First-principles data

## Hg<sub>2</sub>MgTe<sub>6</sub>Zn<sub>3</sub> (P3m1), under uniaxial strain of -3.6% in the [0001] direction, other dimensions fixed
r²SCAN results
remark: without LO-TO splitting
highest Γ-point phonon frequency: 289 cm-1

## AlN, ε_[0001] = +0.5%, uniaxial
PET-OMat-S (machine-learned potential) results
V/N: 10.7 Å³/atom
measured: unstrained AlN (P63mc): volume 10.43 Å³/atom (diffraction)

## MgNi<sub>2</sub>Ta (Fm-3m)
PBEsol results
E<sub>f</sub>: -0.16 eV/atom

## HfIn<sub>4</sub>Ta (P4/mmm), (001) biaxial strain, ε<sub>∥</sub> = +2%, ε<sub>⊥</sub> = 0
HISS+SOC results
D(E) averaged from about 0.2 eV below to about 0.2 eV above E<sub>F</sub>: 0.425 states/eV per atom
strain energy per atom: 11.83 meV per atom
mean in-plane stress σ<sub>∥</sub> (positive = tensile): 3.795 GPa

## BrClF<sub>2</sub>PdRb<sub>2</sub> (Amm2)
PBEsol results
remark: doubtful
harmonic average of the effective mass of holes over crystal directions: 1.977 m₀

## ordered Ta<sub>0.5</sub>Nb<sub>0.5</sub>W<sub>2</sub>Mo (P-4m2)
PBEsol results
lowest optical-branch frequency at the BZ center (negative for an imaginary mode): 126.3 cm-1
basal-plane resistivity due to electron-phonon scattering at 300 K: 5.471 μΩ-cm
phonon-limited electrical resistivity ρ<sub>c</sub> at 300 K: 5.328 μΩ-cm
λ<sub>e</sub>-ph: 0.240
electronic mean free path at T = 300 K: 17.55 nm

## AuCu<sub>4</sub>Zr (F-43m), -0.8% isotropic strain within the (111) plane
r²SCAN results
calculated band gap: 0.00 eV

## Ga<sub>3</sub>IrRh<sub>2</sub> (P4/mmm)
MS1 results
V/N: 13.5 Å³/atom

## AgLiTe (Cmme)
rSCAN results
V/N: 27.1 Å³/atom

## MgBiO3 (R-3), +2% biaxial strain in the (10-10) plane, other dimensions held
r²SCAN results
lowest optical-branch frequency at the BZ center (negative for an imaginary mode): 94.29 cm-1

## Cd4Se2STe (Cmmm)
PBEsol results
remark: doubtful
lowest optical-branch frequency at the BZ center (negative for an imaginary mode): -40.75 cm-1

## BrI<sub>2</sub>InPb (Cm)
HSE06 results
calculated minimum vertical band gap: 2.162 eV

## ordered Mg<sub>0.2</sub>Zn<sub>0.8</sub>S (I-4), keeping the MgZn<sub>4</sub>Se<sub>5</sub> lattice
PBEsol results
static dielectric constant κ: 11.0

## AsNbP (C2/m)
PBEsol results
lowest optical-branch frequency at the BZ center (negative for an imaginary mode): 141.2 cm-1

## monoclinic AgInGeTe₂S₂ (C2)
r²SCAN results
Hill shear modulus: 14.18 GPa
E<sub>Hill</sub>: 36.61 GPa
highest Γ-point phonon frequency of the simulation cell: 359.4 cm-1
excess enthalpy over a mechanical mixture of I-4 AgInGeS<sub>4</sub> and I-4 AgInGeTe<sub>4</sub>: 15.24 meV per atom
ν<sub>H</sub>: 0.291
aggregate compressional wave velocity V<sub>P</sub>: 3.116 km s⁻¹

## Ga<sub>2</sub>Se<sub>3</sub> (I4<sub>1</sub>md), -1.2% isotropic strain within the (001) plane
r²SCAN results
V/N: 27.6 Å³/atom
measured: unstrained Ga2Se3 (Cc): volume 24.56 Å³/atom (diffraction)